First-principles data

* Fe$_4$RuZr$_5$ (No. 123): r²SCAN d ln μ/d ln V of the magnetic moment μ 3.11, hydrostatic bulk modulus 139 GPa
* Mg$_6$Sr$_2$Zn$_3$ (No. 189): r²SCAN mean atoms-in-molecules (AIM) basin volume for Sr 22.3 Å^3, mean atoms-in-molecules (AIM) basin volume for Mg 16.4 Å^3, mean atoms-in-molecules (AIM) basin volume for Zn 46.7 Å^3
* C$_2$GeInTi$_4$ (No. 187): r²SCAN unscreened Drude plasma energy 3.61 eV, lowest principal unscreened plasma frequency 2.62 eV, lowest plasmon energy 16.00 eV, solar-weighted absorptance of an optically thick sample 47 %, T$_{vis}$ of a 10 nm film 25 %, spectral width of the hyperbolic regime 0.00 eV
* Pd3P2S8 (P-3m1): r²SCAN+rVV10 m$_h$* (ab plane) 1.6 mₑ, m$_h$* (∥ c) 2.1 mₑ
* Al$_7$Ti$_3$ (No. 12): r²SCAN elastic tensor component C$_{44}$ 103 GPa, elastic tensor component C$_{55}$ 80.1 GPa, elastic tensor component C$_{66}$ 92.7 GPa, elastic tensor component C$_{15}$ 6.5 GPa, elastic tensor component C$_{25}$ -2.8 GPa, elastic tensor component C$_{35}$ -11.0 GPa
* CrTiV (No. 107): r²SCAN magnitude of the V quadrupole coupling constant 1.62 MHz, highest ν$_{NQR}$(V) 0.348 MHz, Cr-site V$_{zz}$ 0.84 ×10²¹ V/m², EFG asymmetry parameter η at the Cr site 0.00, magnitude of the Cr quadrupole coupling constant 3.06 MHz, highest ν$_{NQR}$(Cr) 1.53 MHz
* BaPd3Al5 (Cmcm): r²SCAN average QTAIM charge of Ba 1.30 e, average QTAIM charge of Pd -2.74 e, average QTAIM charge of Al 1.38 e
* As$_2$OSSr$_5$ (No. 123): r²SCAN + spin-orbit coupling spin-orbit-induced spin splitting in the valence band 0.00 meV, k-linear spin-splitting coefficient of the valence band 0.00 eV Å, energy separation of the spin-split conduction bands 0.00 meV, coefficient α of the linear-in-k spin splitting in the conduction band 0.00 eV Å
* C$_2$NaNiO$_6$ (No. 148): r²SCAN+U CIE 1976 lightness 27, CIE a* 9, yellowness (b*) -7, C*$_{ab}$ 11
* B$_2$Cr (No. 166): r²SCAN d ln μ/d ln V of the magnetic moment μ 16.3, hydrostatic bulk modulus 278 GPa; vs experiment: B2Cr (P6/mmm): bulk modulus 230 GPa (powder, high-pressure X-ray diffraction)
* RbUPuO6 (C2/m): r²SCAN+U heat of formation -2.94 eV/atom
* AgCu$_2$Mg$_2$Zn$_5$ (No. 127): r²SCAN ρλ along the worst axis 13.9 ×10⁻¹⁶ Ω m²
* CsCaPuBr6 (P-31c): r²SCAN+rVV10 shifted to the HSE06 gap direct absorption onset at α = 1 μm⁻¹ 5.52 eV, calculated absorption onset energy minus bandgap 2.00 eV, direct absorption onset at α = 10 μm⁻¹ 6.17 eV, α$_{direct}$ at λ = 589 nm 0.00 per μm, η$_{max}$ of an ideal 0.5 μm thick solar cell (direct transitions only) 0.1 %
* C16H16ClN3O4 (P-1): r²SCAN+rVV10 average QTAIM charge of C 0.34 e, average QTAIM charge of H 0.07 e, average QTAIM charge of O -1.18 e, average QTAIM charge of N -0.50 e, average QTAIM charge of Cl -0.31 e
* Ca$_2$Pd$_2$Sr (No. 127): r²SCAN average QTAIM charge of Sr 0.88 e, average QTAIM charge of Ca 1.29 e, average QTAIM charge of Pd -1.74 e
* N$_2$O$_5$Zr$_4$ (No. 1): r²SCAN elastic tensor component C$_{44}$ 112 GPa, elastic tensor component C$_{55}$ 134 GPa, elastic tensor component C$_{66}$ 133 GPa, elastic tensor component C$_{14}$ -2.9 GPa, elastic tensor component C$_{15}$ -3.0 GPa, elastic tensor component C$_{16}$ -1.1 GPa